DFT results

According to HSE06 hybrid DFT, NaKInGaF6 (F-43m) has a calculated band gap of 5.15 eV.
According to MACE-MPA-0 (machine-learned potential), MgHg4Se2Te3 (R3m) has a wavenumber of the lowest-lying optical phonon at the Brillouin zone centre (negative if imaginary) of 17.38 cm⁻¹.
According to MACE-MPA-0 (machine-learned potential), Ag2GeTeO6 (#146) (remark: doubtful: the cell is unstable against strain in DFT) has a C11 of 182.0 GPa, a C12 of 84.42 GPa, a C13 of 47.84 GPa, a C33 of 113.2 GPa and a C44 of -3.23 GPa.
According to MACE-MPA-0 (machine-learned potential), Mg4Se3Te (#8) has a Θ_D (elastic) of 239.1 K.
At the SevenNet-l3i5 (machine-learned potential) level, CaSiO2S (#99) shows an atomic volume of 13.5 Å³ per atom.
At the HSE06+D3(BJ) level, orthorhombic CuGeO3 (Pmma) (remark: not the ground state) shows a wavenumber of the lowest-lying optical phonon at the Brillouin zone centre (negative if imaginary) of 55.09 cm⁻¹.
According to r2SCAN meta-GGA, RbMgSbCl6 (P312) has an atomic volume of 31.8 Å³ per atom.
According to PBEsol+D3, NaLi2BiBr6 (#148) (+1.5% biaxial strain in the (0001) plane) has an elastic strain energy of 1.665 meV/atom and an average in-plane normal stress (+ tensile, − compressive) of 0.637 GPa.
At the HSE06 hybrid DFT level, AuCu5Sn2 (Amm2) (remark: doubtful: it includes the strain energy of another functional's geometry) shows an E_form of -0.04 eV/atom.
According to AM05, K2ScBO4 (#82) has a hole eff. mass (directional harmonic avg.) of 2.110 m_e.
At the r2SCAN meta-GGA level, SrAgO2 (#123) shows an average DOS within approximately ±0.2 eV of the Fermi level of 0.153 states/eV per atom, a mean carrier speed at the Fermi energy of 8.421 10⁵ m/s, a Voigt–Reuss–Hill shear modulus of 53.59 GPa, a modulus of elasticity (Hill average) of 137.5 GPa, a C11 of 277.4 GPa and a C12 of 112.2 GPa.
At the r2SCAN meta-GGA level, PdAg3 (#139) (remark: doubtful) shows a mean carrier speed at the Fermi energy of 11.19 10⁵ m/s.
According to HISS+SOC, BaMgOPo (#186) has a calculated smallest direct gap of 2.046 eV.
According to HSE06+D3(BJ), Ti4S5Te3 (#156) (+1.2% uniaxial strain along [11-20]) has a calculated band gap of 0.00 eV.
At the r2SCAN meta-GGA level, Mg2Hg2Se3Te (#156) (-1% biaxial strain in the (0001) plane) shows a wavenumber of the lowest-lying optical phonon at the Brillouin zone centre (negative if imaginary) of 17.78 cm⁻¹.
According to LAK, V6CO2 (#162) (on the lattice of Ti6CO2) has an average DOS within approximately ±0.2 eV of the Fermi level of 0.849 states/eV per atom.
According to evGW@r2SCAN, SbN9 (#148) (at 2 GPa) has a calculated smallest direct gap of 4.874 eV.
At the GFN1-xTB (tight binding) level, 4H-germanium (+3.6% biaxial strain in the (11-20) plane) (remark: without LO-TO splitting) shows a highest optical phonon frequency at Γ of 222 cm⁻¹. When unstrained Ge (diamond cubic, Fd-3m) is measured, the highest zone-centre phonon is 300.5 cm⁻¹ (300 K, micro-Raman spectroscopy).
At the HSE06 hybrid DFT level, MgCdSeS (Pmm2) (-0.75% biaxial strain in the (001) plane) shows a wavenumber of the lowest-lying optical phonon at the Brillouin zone centre (negative if imaginary) of 37.08 cm⁻¹.
According to RS-DDH, Ca2SnF8 (#12) has a calculated band gap of 10.13 eV.
At the rVV10 level, Pb6SSeTe4 (#156) shows a bulk elastic modulus of 44 GPa.
At the DFT-LDA level, MnAsS4 (#12) shows a wavenumber of the lowest-lying optical phonon at the Brillouin zone centre (negative if imaginary) of 129.9 cm⁻¹.
According to WC, Lu4SnC2Sb (#187) has an average DOS within approximately ±0.2 eV of the Fermi level of 0.329 states/eV per atom.
According to HSE06 hybrid DFT, ZrSi2C3 (#44) (-3.6% biaxial strain in the (100) plane, other dimensions held) has an average distance from each atom to its closest neighbor of 1.875 Å, a minimum first-shell distance around Zr of 2.110 Å and a longest Zr bond length in the first coordination shell of 2.154 Å.
According to DFT-LDA, BiSbTi4O11 (#8) (remark: doubtful: the cell and its end members may not have kept one structure) has a ΔH_mix relative to Bi2Ti4O11 (C2/m) and Sb2Ti4O11 (C2/m) of -0.303 meV/atom.
According to HSE06 hybrid DFT, WAu5 (#65) (on the lattice of WIr5) (remark: without LO-TO splitting) has a highest optical phonon frequency at Γ of 227 cm⁻¹.
At the r2SCAN meta-GGA level, BaCdOPo (P63mc) (+1.5% biaxial strain in the (10-10) plane) (remark: doubtful) shows a static dielectric constant of 13.4.
At the SevenNet-l3i5 (machine-learned potential) level, KRbNa2ZrTe4 (P2) shows an atomic volume of 46.4 Å³ per atom.
According to PET-OMat-S (machine-learned potential), inverse Heusler Fe2CoSi has a wavenumber of the lowest-lying optical phonon at the Brillouin zone centre (negative if imaginary) of 256.4 cm⁻¹.
At the r2SCAN meta-GGA level, Cd4MgS3Te2 (#160) shows a calculated band gap of 0.45 eV.
According to DFT (PBEsol), Ta5VCN5 (#156) (remark: without LO-TO splitting) has a highest optical phonon frequency at Γ of 703 cm⁻¹.
According to DFT (PBEsol), CuGaBr4 (#5) has an atomic volume of 29.0 Å³ per atom.